Within HISS+SOC, the (110) ZrGe surface (space group Pnma) (6.8 Å film) is found to have a theoretical bandgap of 0.00 eV. When bulk ZrGe (Pnma) is measured, the band gap is 0 eV (metallic, no gap).
Within HSEsol, InTe (space group R-3m) is found to have a theoretical bandgap of 0.87 eV. When InTe (tetragonal TlSe-type, I4/mcm) is measured, the band gap is 0.4 eV (77 K, scanning tunnelling spectroscopy).
AlFeRuTi (space group F-43m) was studied in DFT (PBEsol), where its bulk modulus equals 208 GPa.
the (101) Ga3VNb4 surface (space group I4/mcm) (8.9 Å film) was studied in r2SCAN+SOC, where its electron work function equals 4.05 eV.
NbRbCsCl4Br2 (space group I-4m2) was studied in r2SCAN meta-GGA, where its volume equals 31.3 Å3/atom.
Within DFT-LDA, Mg-site Li (Li_{Mg}) (next to 1 Cu, 9 Mg and 2 Y) in CuYMg11 (space group C2/m) (4.55% Li) is found to have a near-Fermi-level density of states (DOS, window half-width ≈ 0.4 eV) of 0.457 states/eV per atom.
Within HSE06 hybrid DFT, Si-site Sb (Sb_{Si}) in Co3Si2 (space group P-3m1) (1 in 12) is found to have a ΔE_sub of 2.37 eV.
SrBaGe2N4 (space group I-4) was studied in AM05, where its conduction-band effective mass equals 0.31 mₑ.